Simulation summary

VReSe2S2, sheet, +0.5% uniaxial strain in its plane, at right angles to a shortest lattice vector / PBE / in-plane transverse strain -0.114 %
NbNiSi (F4̄3m) / PBE / mean atomic volume 15.2 A^3/atom
Mo2N (I41/amd), +1.2% biaxial strain in the (001) plane / PBE / density of states within about 0.2 eV of the Fermi energy 0.680 states/eV per atom
Ba₃Hf₂SnO₉ (Cmmm), pressure: 10 GPa / r2SCAN / a-axis length 5.766 angstrom / unit cell dimension b 17.30 angstrom / unit cell dimension c 4.091 angstrom / density 8.396 g/cm^3 / mean nearest-neighbour (NN) spacing 2.206 angstrom / average distance from the Hf site to its 6 nearest neighbors 2.043 angstrom
Co3NiSiGe (Pm) / PBE / a-axis length 4.998 angstrom / unit cell dimension b 3.754 angstrom / unit cell dimension c 7.182 angstrom / density 8.287 g/cm^3 / mean nearest-neighbour (NN) spacing 2.344 angstrom / lattice parameter β (conventional cell) 90.68 deg
ordered HfSi₀.₇₅Ge₀.₂₅ (P2/m) / PET-OMat-S (machine-learned potential) / minimum optical phonon frequency ω_min at the Γ point (imaginary modes negative) -77.09 cm^-1
LiInO2 (I41/amd), +2.4% biaxial strain in the (001) plane / RPBE (remark: doubtful) / hole effective mass m_h* harmonically averaged over directions 1.957 m_e
MgSnGe₂Sb₄ (Cm) / r²SCAN+rVV10 / calculated band gap 0.00 eV
GeP, nanosheet / PBE0@PBE / calculated band gap 2.98 eV
LiBaFeF6 (P-31c) / PBE+U / formation energy per atom -3.35 eV per atom
CSiO₄ (F4̄3m) / r2SCAN / VRH Poisson's ratio 0.324 / polycrystalline longitudinal sound velocity 11.65 km/s / polycrystalline transverse sound velocity 5.951 km/s / Debye temperature (elastic) 838.8 K
Mn2FeNi5 (Pmmm) / PET-OMat-S (machine-learned potential) / minimum optical phonon frequency ω_min at the Γ point (imaginary modes negative) 145.3 cm^-1
Tl3TaSe4 (I-43m) / GW (G₀W₀@PBEsol) / calculated band gap 2.94 eV
KLi₂AuO₂ (P1) / r2SCAN (remark: doubtful: it includes the strain energy of another functional's geometry) / formation energy per atom -1.34 eV per atom
Li₆SbAsO₈ (P2) / HSE06@PBE / calculated band gap 5.12 eV
Hf3ZrO8 (C2/c) / B3LYP (remark: doubtful: it includes the strain energy of another functional's geometry) / energy difference ΔE with respect to the Amm2 ordered configuration -0.293 meV per atom
MgEuNi (P2₁3) / PBE+U / net magnetic moment μ 2.38 μB/atom
In₃PSb₂ (I4̄m2), biaxial ε_∥ = +0.5%, (001) plane / PBE+D3(BJ) (remark: without LO-TO splitting) / highest optical phonon frequency at Γ 269 cm^-1
Pb2TiSnO6 (P4mm), +1% uniaxial strain along [001], other dimensions held / PBEsol / strain energy E_s 0.305 meV per atom / σ (uniaxial, tension positive) 1.175 GPa
ordered AlP₀.₅Sb₀.₅ (P3m1) / PBEsol / minimum optical phonon frequency ω_min at the Γ point (imaginary modes negative) 62.44 cm^-1
gamma-CuTi-type TiAg, uniaxial [100] strain of -0.75% / EAM (force field) / mean atomic volume 17.7 A^3/atom; vs observed: unstrained TiAg (P4/mmm): volume 17.17 Å³/atom (diffraction)
AlB7N8 (Cmm2), -3% uniaxial strain along [001] / PBE+D3(BJ) / hole effective mass m_h* harmonically averaged over directions 2.518 m_e / strain energy E_s 18.79 meV per atom / σ (uniaxial, tension positive) -21.17 GPa
K₂CdSe₂O₆ (R3̄m) / LDA / calculated band gap 3.34 eV; vs observed: band gap 4.77 eV (powder, UV-vis diffuse reflectance)
MnFePtNi5 (Immm) / PET-OMat-S (machine-learned potential) / polycrystalline transverse sound velocity 2.966 km/s / Debye temperature (elastic) 431.4 K